Experimentally, LiBr (Fm-3m) has a volume of 20.81 Å³/atom (diffraction). Within r2SCAN meta-GGA, rock-salt LiBr is found to have a V/N of 20.6 A^3/atom.

Within PET-MAD-S 1.6 (machine-learned potential), AlBN$_{2}$ [P3m1, no. 156] is found to have a V/N of 8.2 A^3/atom.

In experiments on BeCl2 (Ibam), the volume is 22.58 Å³/atom (diffraction). SiS2-type BeCl$_{2}$ was studied in DFT-LDA, where its V/N equals 19.8 A^3/atom.

Nb$_{3}$Ta$_{3}$C$_{2}$N$_{4}$ [Pmm2, no. 25] (superlattice with 2/2 periodicity) was studied in PET-OMat-S (machine-learned potential), where its V/N equals 11.2 A^3/atom.

Within GGA-PBE, PdAuCu2Sn4 [Pmm2] (2 + 2 superlattice) is found to have a V/N of 20.9 A^3/atom.

Within revPBE, ZnCdSe$_{2}$ [P$\bar{4}$m2, no. 115] is found to have a V/N of 27.2 A^3/atom.

NiCoGe$_{4}$ [R$\bar{3}$m, no. 166] was studied in DFT-LDA, where its V/N equals 14.4 A^3/atom.

Within GGA-PBE, WNb [P4/mmm, no. 123] (superlattice with 3/3 periodicity) is found to have a V/N of 17.0 A^3/atom.